Simulation summary

trigonal AlGa2N3 [P3m1, no. 156], under biaxial strain of +1.6% in the (10-10) plane; WC; calculated band-gap energy: 2.16 eV; vs measured: AlGa2N3 (alloy, P63mc): band gap = 4.09 eV (film, photoluminescence peak)